DFT results

According to GGA-PBEsol, Cd3HgSe4 (P3m1) has a unit-cell edge length a of 4.319 angstrom, a c-axis length of 14.09 angstrom, a density of 6.228 g cm⁻³ and a mean nearest-neighbour (NN) spacing of 2.642 angstrom.
According to GGA-PBE, KLiTa2O6 (Pmm2) (+1.6% uniaxial strain along [010]) has a unit-cell edge length a of 3.999 angstrom, a lattice parameter b of 8.130 angstrom, a c-axis length of 4.015 angstrom, a density of 6.409 g cm⁻³, a mean nearest-neighbour (NN) spacing of 2.043 angstrom and a min. Ta–1NN distance of 1.889 angstrom.
According to GGA-PBEsol, Pb6SSe2Te3 (C2/m) has a unit-cell edge length a of 7.641 angstrom, a lattice parameter b of 13.23 angstrom, a c-axis length of 7.637 angstrom, a density of 8.284 g cm⁻³, a mean nearest-neighbour (NN) spacing of 3.053 angstrom and an angle β between the conventional lattice vectors a and c of 109.5 deg.
According to GGA-PBEsol, L11 CoPt (R-3m) has a unit-cell edge length a of 2.668 angstrom, a c-axis length of 12.71 angstrom, a density of 16.15 g cm⁻³ and a mean nearest-neighbour (NN) spacing of 2.619 angstrom. As measured, CoPt (phase not stated) has a density of 15.74 g/cm³ (annealed, partially ordered).
According to GGA-PBE, Hf3NbO8 (Amm2) (biaxially strained by +1.5% in the (001) plane) has a unit-cell edge length a of 3.650 angstrom, a lattice parameter b of 7.298 angstrom, a c-axis length of 10.38 angstrom, a density of 9.083 g cm⁻³, a mean nearest-neighbour (NN) spacing of 2.069 angstrom and a min. O–1NN distance of 2.044 angstrom.
According to GGA-PBEsol, ZrTaTi2Si4 (Cmmm) (-1% uniaxial strain along [100]) has a unit-cell edge length a of 7.272 angstrom, a lattice parameter b of 8.930 angstrom, a c-axis length of 3.778 angstrom, a density of 6.500 g cm⁻³, a mean nearest-neighbour (NN) spacing of 2.614 angstrom and a min. Ti–1NN distance of 2.625 angstrom.
According to GGA-PBE, Mg2AsBr (R3m) has a unit-cell edge length a of 4.410 angstrom, a c-axis length of 21.29 angstrom, a density of 2.826 g cm⁻³, a mean nearest-neighbour (NN) spacing of 2.580 angstrom, a min. Mg–1NN distance of 2.478 angstrom and a maximum distance from Mg to its first-shell neighbors of 2.555 angstrom.
At the r²SCAN level, LiGaMo2O8 (P-1) (biaxially strained by -1.2% in the (010) plane) shows a unit-cell edge length a of 6.640 angstrom, a density of 4.288 g cm⁻³, a mean nearest-neighbour (NN) spacing of 1.798 angstrom, a min. Li–1NN distance of 1.951 angstrom and a maximum distance from Li to its first-shell neighbors of 2.203 angstrom. Experimentally, LiGaMo2O8 (P-1) has a = 6.723, b = 7.098, c = 7.258 Å (single crystal, 293 K, single-crystal diffraction, on the paper's own axes). Experimentally, unstrained LiGaMo2O8 (phase not stated) has a density of 4.13 g/cm³ (single crystal).